Computed values

tungsten tetraboride (WB$_4$) (Immm)
functional: DFT (PBE)
density of states N(E) averaged over approximately E$_F$ ± 0.2 eV: 0.085 states/eV per atom

hafnium tungsten oxide (HfWO$_4$) (Pmn2$_1$), +2.4% biaxial strain in (001), no Poisson relaxation
functional: DFT-LDA
density of states N(E) averaged over approximately E$_F$ ± 0.4 eV: 0.411 states/eV per atom

intermetallic Pt$_6$AgZn (P4/mmm), uniaxial [100] strain of +1%
functional: DFT (PBE)
density of states N(E) averaged over approximately E$_F$ ± 0.2 eV: 0.777 states/eV per atom

Al4P3As (Cm), +1.2% biaxial strain in the (001) plane
functional: GFN1-xTB (tight binding)
strain energy E$_s$: 2.188 meV/atom
average of the two in-plane principal stresses (tension taken as positive): 1.345 GPa

silver bismuth sulfide (Ag$_3$BiS$_3$) (R3c)
functional: r2SCAN meta-GGA
E$_f$: -0.22 eV/atom

AgCu5Sn2 (Pm)
functional: revPBE
calculated E$_g$: 0.00 eV

scandium indium gallium oxide (ScInGa$_2$O$_6$) (R3)
functional: MACE-MPA-0+D3(BJ) (machine-learned potential)
arithmetic mean of the Voigt and Reuss shear moduli: 73.95 GPa
VRH-averaged elastic modulus E: 193.6 GPa
elastic modulus C$_{11}$: 307.5 GPa
elastic modulus C$_{12}$: 152.3 GPa
elastic modulus C$_{13}$: 101.5 GPa
elastic modulus C$_{33}$: 228.1 GPa

GeBiSbS$_4$ (R3m)
functional: r2SCAN+rVV10
remark: doubtful: it includes the strain energy of another functional's geometry
E$_f$: -0.34 eV/atom

molybdenum sulfide selenide (MoSeS) (C2/m), under biaxial strain of +2% in the (100) plane
functional: r2SCAN+D3(BJ)
reciprocal of the direction-averaged inverse hole effective mass: 0.736 mₑ
strain energy E$_s$: 11.40 meV/atom
average of the two in-plane principal stresses (tension taken as positive): 4.770 GPa

Si5C3Ge2 (R3m), +1.12% shear strain between [0001] and [1-100]
functional: PET-OMAD-S (machine-learned potential)
strain energy E$_s$: 0.307 meV/atom
stress in shear: 0.667 GPa

Pb$_3$CdSeTe$_3$ (Amm2), +1.2% shear deformation between [010] and [100]
functional: DFT (PBEsol)
mean nearest-neighbor separation: 2.914 angstrom
shortest Te–neighbor distance in the first coordination shell: 2.881 angstrom
maximum first-shell Te–neighbour separation r$_{max}$: 3.393 angstrom

DyBi2O4Cl (P4/mmm)
functional: DFT (PBE)
max. atomic spin moment m$_s$: 4.830 μ_B

vanadium titanium niobium oxide (VTiNbO$_6$) (Cm), under biaxial strain of +1.5% in the (001) plane
functional: DFT (PBE)
magnetic moment per atom: 0.22 μ_B/atom

Sn$_2$Ge$_2$SeTe$_3$ (Cm), uniaxial [001] strain of -0.75%
functional: HSE06@PBE
calculated E$_g$: 0.45 eV

cubic BAs (F-43m), at 3 GPa
functional: HSE06 hybrid DFT
calculated direct gap E$_g$,dir: 4.168 eV
observed: BAs (F-43m) at ambient pressure: smallest direct gap 4.12 eV (298 K, ellipsometry)

magnesium zinc selenide (MgZn$_2$Se$_3$) (P3m1)
functional: mBJ
effective mass of electrons: 0.22 mₑ

vanadium nickel gallium nitride (V$_2$NiGaN) (P4/mmm), cell parameters taken from Mn$_2$NiGaN
functional: BLYP
magnetic moment per atom: 0.00 μ_B/atom

Ba$_2$SrCaTi$_4$O$_{12}$ (I4/mmm), under biaxial strain of -3% in the (110) plane
functional: DFT (PBEsol)
remark: doubtful
strain energy E$_s$: 27.82 meV/atom

tantalum arsenide (TaAs) (F$\bar{4}$3m)
functional: DFT (PBE)
density of states N(E) averaged over approximately E$_F$ ± 0.2 eV: 1.219 states/eV per atom
Fermi velocity averaged over the Fermi surface: 2.776 10⁵ m/s
ΔE relative to I41md: 1058 meV/atom

potassium orthostannate (K$_4$SnO$_4$) (P$\bar{1}$), -1.5% biaxial strain in (001), no Poisson relaxation
functional: DFT (PBEsol)
strain energy E$_s$: 2.989 meV/atom
average of the two in-plane principal stresses (tension taken as positive): -1.426 GPa

CoAg (P4/mmm)
functional: WC
density of states N(E) averaged over approximately E$_F$ ± 0.2 eV: 1.096 states/eV per atom
spin polarization near E$_F$: -71.68 %
max. atomic spin moment m$_s$: 1.783 μ_B

SrGaSiH (P3m1)
functional: r2SCAN meta-GGA
mean atomic volume: 18.9 Å^3/atom
observed: volume 19.00 Å³/atom (diffraction)

TiMo7 (C2/m)
functional: rev-vdW-DF2
density of states N(E) averaged over approximately E$_F$ ± 0.2 eV: 0.517 states/eV per atom

NbMoN2 (P-3m1), -4.5% uniaxial strain along [0001]
functional: r2SCAN meta-GGA
calculated E$_g$: 0.00 eV